DFT results

At the B3PW91 level, Hg3Zn3Se5Te [P3m1] shows a volume per atom of 28 A^3/atom. According to HSE06, CrNi2Ag [P4/mmm] has a volume per atom of 12 A^3/atom. At the rev-vdW-DF2 level, hexagonal silicon phosphide [P6$_{3}$mc] shows a volume per atom of 18 A^3/atom. Experiment gives SiP (Cmc21) a volume of 20.64 Å³/atom (293 K, diffraction). According to TPSS, fluorite-type Ga$_{2}$Pt has a volume per atom of 18 A^3/atom. When it is measured, the volume is 17.21 Å³/atom (diffraction). At the HSEsol level, orthorhombic Ni$_{5}$Cr [Cmmm] (remark: doubtful: the cell isn't fully relaxed) shows a volume per atom of 11 A^3/atom. According to MACE-MPA-0 (machine-learned potential), orthorhombic TiGeSi$_{2}$O$_{8}$ [Immm] (-0.8% isotropic strain within the (001) plane) has a volume per atom of 9 A^3/atom. At the PET-OMat-S (machine-learned potential) level, tetragonal CSi$_{4}$ [I-4m2] shows a volume per atom of 16 A^3/atom. At the HSE06 level, orthorhombic sodium tantalate [Cmmm] shows a volume per atom of 13 A^3/atom. Experimentally, NaTaO3 (Pnma) has a volume of 12.54 Å³/atom (diffraction). According to LDA, TlPbI3 [I4/mcm] has a volume per atom of 42 A^3/atom. Experiment gives TlPbI3 (Cmcm) a volume of 40.81 Å³/atom (diffraction). At the HSE06 level, trigonal Os$_{2}$SrO$_{6}$ [P-31m] shows a volume per atom of 14 A^3/atom. According to SevenNet-0 (machine-learned potential), triclinic Ge$_{4}$S$_{5}$O$_{3}$ [P1] has a volume per atom of 21 A^3/atom. At the HSE06 level, Cd5SSeTe3 [R3m] (-0.8% uniaxial strain along [0001]) shows a volume per atom of 32 A^3/atom. According to PBEsol, cubic SnIrNb [F-43m] has a volume per atom of 20 A^3/atom. At the AM05 level, RaSrSeTe [R3m] shows a volume per atom of 38 A^3/atom. According to PET-MAD-S 1.6 (machine-learned potential), hexagonal PtTiSi [P6$_{3}$mc] has a volume per atom of 15 A^3/atom. At the PET-MAD-S 1.6 (machine-learned potential) level, tetragonal Al$_{4}$GaP$_{5}$ [I-4] (+1% isotropic strain within the (110) plane) shows a volume per atom of 21 A^3/atom. At the MS1 level, NaAg3TiSe4 [P-43m] shows a volume per atom of 27 A^3/atom. According to r²SCAN+D3(BJ), HfSn2Se6 [R-3] has a volume per atom of 26 A^3/atom. According to LDA, rhombohedral GaInNAs [R3m] (-3% isotropic strain within the (0001) plane) has a volume per atom of 18 A^3/atom. According to LDA, orthorhombic PbNa$_{2}$I$_{4}$ [Cmmm] (+1.2% isotropic strain within the (001) plane) has a volume per atom of 36 A^3/atom. According to r²SCAN+D3(BJ), tetragonal YBaF$_{5}$ [P4/mmm] (-1.5% isotropic strain within the (001) plane) has a volume per atom of 14 A^3/atom. At the PBEsol level, ZnZrN2 [I-42d] shows a volume per atom of 13 A^3/atom. According to HSE06, orthorhombic Cu$_{2}$HgSiS$_{2}$Se$_{2}$ [Fmm2] has a volume per atom of 21 A^3/atom. At the SevenNet-0 (machine-learned potential) level, monoclinic BaKBO$_{3}$ [C2/m] shows a volume per atom of 16 A^3/atom.